Simulation summary

Compound  System  experiment  Functional  Theoretical smallest direct gap [eV]
wurtzite CdTe  (10-10)-oriented surface, 4.0 Å film  CdTe (P63mc): band gap = 1.47 eV (film, UV-Vis absorption)  LDA  1.695